Computed values

Pd3Yb [#221] by HSE06 hybrid DFT => cell volume per atom 17.5 Å^3/atom [expt.: volume 16.56 Å³/atom (diffraction)]
InGa6Sb7 [Cm], neutral Ga vacancy (site 4 of 6), 42-atom cell, from the pure elements by r2SCAN meta-GGA (remark: doubtful) => defect formation enthalpy ΔHf 2.42 eV
rock-salt lead(II) telluride, erbium replacing lead, substitution level 1/16 by DFT (PBEsol) (remark: doubtful) => substitution energy -2.26 eV
C2SiTa4 [#63], neutral hydrogen interstitial defect, 42-atom supercell, elemental reference states by DFT (PBEsol) => defect formation enthalpy ΔHf 0.24 eV
GaMnNiRh [#216], (110) surface plane, 4.2-Å-thick slab by PBEsol+SOC => electron work function 4.58 eV
WMo9 [P4/mmm] by r2SCAN meta-GGA => unit-cell parameter a 3.154 Å, lattice parameter c 15.74 Å
Cd3MgS2Te4Zn2 [#8] by DFT (PBEsol) => conduction-band effective mass 0.10 mₑ
V12Ga3Sn [Pmmm], neutral V-on-Ga antisite (site 2 of 2), 32-atom cell, from the pure elements by DFT (PBEsol) => defect formation enthalpy ΔHf 0.48 eV
Ga8RhSe7 [#6], middle pair by WC => computed ε(lowest unoccupied) − ε(highest occupied) 0.000 eV
Rh8Ru, thin film exposing the (100) face, ~8 Å thick ({110} of the parent cubic lattice), outermost Rh replaced by Co by DFT (PBEsol) (remark: doubtful) => average DOS within approximately ±0.2 eV of the Fermi level 1.393 states/eV per atom
AgCu3Pt8 [#115] by MACE-MPA-0 (machine-learned potential) => maximum zone-centre vibrational frequency of the computational cell 270.8 cm-1
AgBaCuSSe [#12] by MACE-MPA-0 (machine-learned potential) (remark: doubtful: the cell and its end members may not have kept one structure) => formation energy referenced to the Cmme phases of BaAgCuSe2 and BaAgCuS2 5.015 meV atom⁻¹
Ir2RuSi2 [#164] by r2SCAN meta-GGA => unit-cell parameter a 3.974 Å, lattice parameter c 5.113 Å
Ge2S3Sb [#2] by DFT-LDA => average DOS within approximately ±0.4 eV of the Fermi level 0.198 states/eV per atom
AgGaSc2 [#123], (110) surface plane, 4.7-Å-thick slab by DFT (PBEsol) => electron work function 3.81 eV
CaLa2Ni4Ga2 [C2/m], (010) surface, 8.3 Å film by r2SCAN meta-GGA => surface energy per unit area 1.25 J m⁻²
La4Zn4Si3Ge [Imm2] by DFT (PBEsol) => formation energy -0.68 eV atom⁻¹
Bi3SbSeTe5 [Imm2] by DFT (PBEsol) (remark: doubtful: the cell and its end members may not have kept one structure) => formation energy referenced to the Imm2 phases of Sb4SeTe5 and Bi4SeTe5 2.029 meV atom⁻¹
cadmium telluride [#62], (110) surface plane, 7.9-Å-thick slab by DFT (PBEsol) => surface energy per unit area 0.24 J m⁻²
La6PAs5 [C2/m], (010) surface, 19.4 Å film by DFT (PBEsol) => surface energy per unit area 1.21 J m⁻²
YNb2B6, (10-10) film, about 14 Å thick ({11-20} on the underlying hexagonal axes), with Ta for the outermost Nb by r2SCAN meta-GGA => average DOS within approximately ±0.2 eV of the Fermi level 0.192 states/eV per atom
Sr2Ag4TeS3 [Amm2] by r2SCAN meta-GGA => conduction-band effective mass 0.18 mₑ
ordered Mg0.2Cd0.4Zn0.4O [#119] by HSE06 hybrid DFT => computed largest Eg near the Fermi energy 1.948 eV, computed ε(lowest unoccupied) − ε(highest occupied) 1.948 eV
Mn2GeBr6 [C2/m] by HLE16 => maximum local spin moment 4.638 Bohr magnetons